DFT results

GaSb, biaxial ε∥ = -3%, (110) plane / HSE06 hybrid DFT / atomic volume: 27.7 A^3/atom
γ′-Ni3Al in Pm-3m, +1.2% biaxial strain in the (110) plane / DFT (PBEsol) / atomic volume: 11.1 A^3/atom
Pb₂MgN₆C₆O₆ in R3̄ / r2SCAN meta-GGA / atomic volume: 10.8 A^3/atom
HfZrPtSe₆ in P3m1 / rVV10 / atomic volume: 24.7 A^3/atom
D019 Ti₃Al / DFT (PBEsol) / atomic volume: 16.1 A^3/atom [experiment: volume = 16.72 Å³/atom (300 K, diffraction)]
ordered Ga₀.₅Al₀.₅N in P3m1 / DFT (PBEsol) / atomic volume: 10.9 A^3/atom
Ga₂CO in P4̄m2 / PET-OMat-S (machine-learned potential) / atomic volume: 12.5 A^3/atom
CsIn2 in Imma / optPBE-vdW / atomic volume: 38.7 A^3/atom
Cd₇S₆Se in R3m / DFT (PBEsol) / atomic volume: 25.2 A^3/atom
Ruddlesden–Popper antiperovskite Li₇O₂Br₃ / vdW-DF3-opt1 / atomic volume: 13.7 A^3/atom [experiment: volume = 14.66 Å³/atom (diffraction)]
Ag₄Al in Immm / r2SCAN meta-GGA / atomic volume: 16.8 A^3/atom
LiIrS₂ in P3̄m1 / r2SCAN+D3(BJ)-ATM / atomic volume: 15.6 A^3/atom
wurtzite InAs in P63mc, +1.6% uniaxial strain along [0001] / SCAN0 / atomic volume: 27.9 A^3/atom [experiment: unstrained InAs (F-43m): volume = 27.79 Å³/atom (diffraction)]
Ca₂AuAg in Fm3̄m / LDA+SOC / atomic volume: 22.1 A^3/atom
PdAgN₂ in P6₃/mmc / DFT (PBEsol) / atomic volume: 12.3 A^3/atom
TaRhCu₂ in I4̄m2 / MACE-MPA-0 (machine-learned potential) / atomic volume: 14.0 A^3/atom
AgAuSn₂ in P4/mmm / DFT (PBEsol) / atomic volume: 21.0 A^3/atom
In₂Te in R3̄m, P = 4 GPa / r2SCAN meta-GGA / atomic volume: 27.9 A^3/atom
NaRbTe in F4̄3m / HSE06 hybrid DFT / atomic volume: 43.2 A^3/atom
MoAlB₄ in P6/mmm, uniaxially strained by -0.8% along [11̄00] / PET-OMat-S (machine-learned potential) / atomic volume: 8.6 A^3/atom
BaZn₂P₂ in P3̄m1 / DFT-LDA / atomic volume: 20.8 A^3/atom [experiment: BaZn2P2 (I4/mmm): volume = 21.37 Å³/atom (diffraction)]
Mn₃Sn in Pm3̄m / MS-PBEl (remark: not the ground state) / atomic volume: 15.1 A^3/atom [experiment: Mn3Sn (P63/mmc): volume = 15.77 Å³/atom (diffraction)]
cotunnite HfO₂, biaxial ε∥ = -1.2%, (001) plane / DFT-LDA / atomic volume: 9.3 A^3/atom [experiment: unstrained HfO2 (P21/c): volume = 11.53 Å³/atom (diffraction)]
černýite (Cu₂CdSnS₄), P = 6 GPa / DFT-LDA / atomic volume: 18.9 A^3/atom
ordered Cd₀.₅Hg₀.₅Se in Cm / Stillinger-Weber (force field) / atomic volume: 27.9 A^3/atom
A15 Nb₃In, biaxial ε∥ = +1%, (110) plane / r2SCAN meta-GGA / atomic volume: 18.7 A^3/atom [experiment: unstrained Nb3In (Pm-3n): volume = 18.64 Å³/atom (diffraction)]
ordered Ga₀.₅Al₀.₅BP₂ in Pm, biaxial ε∥ = -0.8%, (100) plane / r2SCAN meta-GGA / atomic volume: 15.7 A^3/atom
Ba2Au3Si in Pmm2 / HSE06 hybrid DFT / atomic volume: 28.2 A^3/atom
CdHe₂TiF₆ in Fm3̄m / DFT (PBEsol) / atomic volume: 13.7 A^3/atom
ordered SnS₀.₂₅Se₀.₇₅ in R3̄m, uniaxially strained by -3.6% along [11̄00] / HSE06 hybrid DFT / atomic volume: 26.1 A^3/atom
CaS₃ in Aea2 / r2SCAN+D3(BJ)-ATM / atomic volume: 21.9 A^3/atom
Rh2AgZn3 in P4/mmm / DFT (PBEsol) / atomic volume: 13.8 A^3/atom